B1 VC by DFT (PBEsol) → B0 329 GPa
In2AlAs2Sb (P3m1) by DFT (PBE) → B0 47 GPa
MoSnS4 (P-4m2) by MACE-MPA-0 (machine-learned potential) (remark: doubtful) → B0 78 GPa
HfMoSi4 (Cmme) by PET-OMAD-S (machine-learned potential) → B0 160 GPa
Al4P3As (Amm2) by DFT (PBE) → B0 79 GPa
ilmenite-type MgSiO3 by MACE-MPA-0 (machine-learned potential) → B0 191 GPa; vs observed: bulk modulus 219 GPa (single crystal, high-pressure single-crystal X-ray diffraction)
B2AsSb (P3m1) by PET-OMat-S+D3(BJ) (machine-learned potential) → B0 116 GPa
AlN (F-43m) by DFT (PBEsol) → B0 192 GPa; vs observed: AlN (wurtzite, P63mc): bulk modulus 202 GPa
La2FeAlO6 (C2/m) by MACE-MPA-0 (machine-learned potential) → B0 162 GPa
ordered HgS0.5Te0.5 (P3m1), at the lattice parameters of Cd2STe by DFT (PBEsol) → B0 53 GPa
MgCoO2 (R-3m) by PET-OMat-S (machine-learned potential) → B0 145 GPa
HfGeO4 (Cmmm) by DFT (PBEsol) → B0 228 GPa; vs observed: HfGeO4 (I41/a): bulk modulus 242 GPa
C15 ZrFe2 (Fd-3m) by DFT (PBEsol) → B0 175 GPa; vs observed: bulk modulus 148.2 GPa (C15, 0.9% porosity, ultrasonic velocities)
B20 RuGe by DFT (PBE) → B0 173 GPa
Ga7As2Sb5 (R3m) by PET-MAD-S 1.6 (machine-learned potential) → B0 53 GPa
Sr3NiFe2O6 (P4/mmm) by SevenNet-l3i5 (machine-learned potential) → B0 91 GPa